Computed values

Within r2SCAN, CdZn(CO₃)₂ (P-1) is found to have a modulus of rigidity (G) of 44 GPa and an elastic modulus of 117 GPa.

Within HSE06, SrCaPb (Pnma) is found to have a ρ_calc of 5.25 g/cm3 and an energy relative to competing phases of 87 meV atom⁻¹.

Within r2SCAN, Na₂BeF₄ (I4/m) is found to have a calculated direct band gap of 6.96 eV.

Na₂CdSe₂ (Cmc2₁) was studied in r2SCAN+rVV10, where its volume per atom equals 24.6 Å^3/atom.

Within HSE06, YScO3 (R3c) is found to have a calculated E_gap of 6.27 eV. Experiment gives YScO3 (amorphous) a band gap of 6.0 eV (film).

AgBiCdSe3 (P3m1) was studied in r2SCAN, where its high-frequency dielectric constant equals 16.01.

YPd₇As₂ (I4/mmm) was studied in r2SCAN, where its formation enthalpy equals -0.60 eV per atom.

SbF3 (Ama2) was studied in rev-vdW-DF2, where its volume per atom equals 16.2 Å^3/atom. In experiments on it, the volume is 16.76 Å³/atom (diffraction).

Within r2SCAN+rVV10, BiHg₄Se₂Cl₅ (P2₁/c) is found to have a frequency of the lowest Γ-point optical mode of 20 cm⁻¹ and a frequency of the highest optical mode at the Γ point (LO–TO splitting included) of 297 cm⁻¹.

NaBr₂Cl (P4/mmm) was studied in r2SCAN+rVV10, where its ρ_calc equals 2.89 g/cm3, its energy relative to competing phases equals 110 meV atom⁻¹ and its cohesion energy equals 2.32 eV per atom.

Within r2SCAN+rVV10, Tl3AsTe3 (P213) is found to have a formation enthalpy of -0.23 eV per atom.

BiTeBr (Pnma) was studied in r2SCAN+rVV10, where its ρ_calc equals 6.87 g/cm3, its energy relative to competing phases equals 28 meV atom⁻¹ and its cohesion energy equals 2.70 eV per atom. In experiments on BiTeBr (P3m1), the density is 6.65 g/cm³ (experimental density).

Co3ZnN (Pm-3m) was studied in r2SCAN, where its magnetic moment per atom equals 0.71 μB per atom.

Within r2SCAN+rVV10, BaBiBr (I4/mmm) is found to have a magnetic moment per atom of 0.00 μB per atom.

tetragonal WSi₂ was studied in r2SCAN, where its electrical resistivity of a square nanowire 8 nm wide at 300 K (r2SCAN) equals 24.2 μΩ·cm.

Within PBE, from the Fermi surface, Nb₂BP (P6₃/mmc) is found to have an average Drude plasma frequency of 3.36 eV.

NaInSe2 (R-3m) was studied in G₀W₀@r2SCAN (with r2SCAN's spin-orbit coupling added), where its lowest direct bandgap relative to the fundamental bandgap (one-shot GW with spin-orbit interaction) equals 0.21 eV.

BaMg₂P₂ (P-3m1) (temperature: 600, doping: 21) was studied in a relaxation time of 10 fs in r2SCAN with spin-orbit coupling, where its power factor S²σ at optimal electron doping at 600 K for a relaxation time of 10 fs equals 39.4 μW/(cm K²) and its peak thermoelectric power factor (PF) for holes at 600 K with a constant relaxation time of 10 fs equals 49.9 μW/(cm K²).

Within anisotropic Eliashberg theory in r2SCAN, Ti₄GaAlN₂ (P-6m2) is found to have a superconducting transition temperature from anisotropic Eliashberg theory with the r2SCAN functional of 0.0 K.

Bi2MgI2 (R-3m) was studied in HSE06 with spin-orbit coupling, where its SOC-included electronic gap at the HSE06 level equals 0.49 eV and its HSE06 topological band gap equals 0.49 eV.

GeOsS (Pmn2₁) was studied in PBEsol, where its volume per atom equals 15.8 Å^3/atom.

Within r2SCAN, CsTlF2 (R-3m) is found to have a volume per atom of 24.2 Å^3/atom.

Within r2SCAN, PbPt2Se3 (P41212) is found to have a formation enthalpy of -0.42 eV per atom.

Within r2SCAN+rVV10, Ba4OI6 (P63mc) is found to have a maximum electromechanical coupling coefficient k_t² of 0.9 %, a highest longitudinal piezoelectric charge constant of 7.0 pC/N, a maximum longitudinal piezoelectric constant e33 of 0.16 C m⁻², a highest e31,f of a substrate-clamped film of 0.12 C m⁻², a largest g33 over all crystal orientations of 91.2 mV m/N and a maximum piezoelectric energy-harvesting FOM (e31,f)²/(ε_0ε_r) of 0.2 GPa.